DFT results

Co₂NbGe₂ (space group I4/mmm) | r2SCAN | lattice parameter a: 3.679 Å | c-axis lattice parameter: 10.11 Å | ρ_calc: 8.638 g cm⁻³ | mean nearest-neighbour (NN) spacing: 2.387 Å
Pb7S5Se2 (space group C2/m) | HSE06 | lattice parameter a: 18.57 Å | b-axis length: 4.262 Å | c-axis lattice parameter: 10.44 Å | ρ_calc: 7.667 g cm⁻³ | mean nearest-neighbour (NN) spacing: 2.995 Å | lattice angle β of the conventional cell: 112.0 degrees
MgAg2MnO4 (space group P2/m), -1.5% biaxial strain in the (001) plane | HSE06 | lattice parameter a: 5.145 Å | b-axis length: 2.924 Å | c-axis lattice parameter: 6.417 Å | ρ_calc: 6.440 g cm⁻³ | mean nearest-neighbour (NN) spacing: 1.957 Å | shortest Ag–neighbor distance in the first coordination shell: 2.076 Å
C8H24N6NiO4 (space group P-1) | rVV10 | lattice parameter a: 6.393 Å | b-axis length: 6.853 Å | c-axis lattice parameter: 8.890 Å | ρ_calc: 1.580 g cm⁻³ | mean nearest-neighbour (NN) spacing: 1.130 Å; vs experimental value: a = 6.952, b = 8.909, c = 6.531 Å (296.2 K, on the paper's own axes)